DFT results

compound  symmetry  case  theory  remark  result  expt.
L12 PtFe3  Pm-3m, no. 221  -  LDA  -  net moment 1.89 μB/atom  saturation moment per atom = 2.24 μB (Cu3Au type, 0 K, ordered state)
hieratite (K2SiF6)  -  under biaxial strain of +3% in the (001) plane  LDA  -  volume 12.8 Å³/atom  unstrained K2SiF6 (Fm-3m): volume = 14.95 Å³/atom (298 K, diffraction)
hexagonal ScCuO2  P-6m2, no. 187  -  PW91  -  volume 12.5 Å³/atom  ScCuO2 (P63/mmc): volume = 12.79 Å³/atom (300 K, diffraction)
orthorhombic ZrHf3O8  Amm2, no. 38  -  PBE  doubtful  hole mass (harmonic mean over directions) 1.267 m_e  -
orthorhombic Ta2O5  Pmm2, no. 25  uniaxial [100] strain of -0.5%  PBE  -  hole mass (harmonic mean over directions) 1.901 m_e; energy relative to the unstrained cell 0.612 meV/atom; uniaxial stress, positive in tension -2.658 GPa  -
In2TeSe  -  2D sheet, -2% in-plane biaxial strain  HSE06@PBE  -  calculated smallest direct gap 1.690 eV  -
monoclinic CsBSe3  P2_1/c, no. 14  uniaxial [010] strain of -2%  PBEsol  -  longest distance from Cs to its first shell of neighbours 4.000 Å; mean transverse strain 0.691 %  -
hexagonal MoTaS2Te2  P-6m2, no. 187  -  PBE+D3(BJ)  -  volume 21.1 Å³/atom  -
SnTiSe4  -  2D sheet, constrained to the HfSnSe4 lattice  PBEsol  -  work function 5.92 eV  -
tetragonal Sn2LuKO6  P4/mmm, no. 123  -  PBEsol  -  shear modulus (Hill average) 88.18 GPa; Young's modulus (Hill average) 223.6 GPa; elastic constant C11 303.9 GPa; elastic constant C12 81.90 GPa; elastic constant C13 86.02 GPa  -
rhombohedral Cd4Mg3O7  R3m, no. 160  -  MACE-MPA-0 (machine-learned potential)  -  elastic constant C44 16.11 GPa; Poisson's ratio (Hill average) 0.377; longitudinal speed of sound in a polycrystal 4.945 km/s; transverse speed of sound in a polycrystal 2.201 km/s; elastic Debye temperature 300.4 K  -
antiperovskite Co3AlC  -  -  PBE  -  energy of formation -0.22 eV/atom  -